SbTaO4 in #65 | CHGNet 0.3.0 (machine-learned potential) | minimum optical phonon frequency ω_min at the Γ point (imaginary modes negative): -55.00 cm^-1
CoFeB2 in Amm2 | PBE | electronic density of states near the Fermi level (within about 0.2 eV): 0.627 states/eV per atom | Fermi velocity averaged over the Fermi surface: 2.053 10⁵ m/s | spin polarization ratio near the Fermi energy: -29.72 % | largest local magnetic moment (spin contribution): 0.973 μB
β-CuCl | PBEsol | Voigt–Reuss–Hill shear modulus: 10.57 GPa | Hill Young's modulus E_H: 29.99 GPa | C11: 72.59 GPa | C12: 54.24 GPa | C13: 53.64 GPa [experimental value: CuCl (F-43m): Young's modulus = 24.8 GPa; CuCl (zincblende, F-43m): shear modulus = 8.78 GPa (Hill average from single-crystal stiffnesses, ultrasonic pulse)]
PdNi7Si8 in #6 | PBE | a: 5.697 angstrom | unit-cell edge length b: 3.356 angstrom | cell parameter along the c axis: 10.54 angstrom | theoretical density: 6.115 g/cm³ | average nearest-neighbor distance: 2.305 angstrom | β angle of the conventional unit cell: 90.16 °
K3GaTe3 in #14 | PBE | computed smallest direct gap: 1.752 eV
GaAl2N3 in #164 | GW (G₀W₀@PBEsol) | computed smallest direct gap: 5.543 eV [experimental value: GaAl2N3 (alloy, P63mc): band gap = 4.87 eV (film, optical transmittance and reflectance)]
cubic CaF2 | PBE+D3(BJ) (remark: doubtful: it includes the strain energy of another functional's geometry) | E_form: -4.00 eV atom⁻¹ [experimental value: formation enthalpy = -1220 kJ/mol (298 K)]
AlN in P-6m2 | r2SCAN | computed smallest direct gap: 2.284 eV [experimental value: AlN (F-43m): smallest direct gap = 5.93 eV (film, spectroscopic ellipsometry)]
L10 PdFe in P4/mmm | PW91 | electronic density of states near the Fermi level (within about 0.2 eV): 0.685 states/eV per atom | Fermi velocity averaged over the Fermi surface: 4.659 10⁵ m/s | spin polarization ratio near the Fermi energy: -61.47 % | largest local magnetic moment (spin contribution): 2.923 μB [experimental value: ordered moment = 3.01 μB (for Fe, extrapolated from room temperature to 0 K, by neutron diffraction)]
Cd2Sn2S3Te in Pmmm | PBEsol | electronic density of states near the Fermi level (within about 0.2 eV): 0.170 states/eV per atom
B1 HgTe | r2SCAN | volume: 28.4 Å^3/atom [experimental value: HgTe (F-43m): volume = 33.70 Å³/atom (diffraction)]
ordered AlSe0.5S0.5 in #187, +0.8% biaxial strain in the (0001) plane | r2SCAN+D4 | computed smallest direct gap: 2.713 eV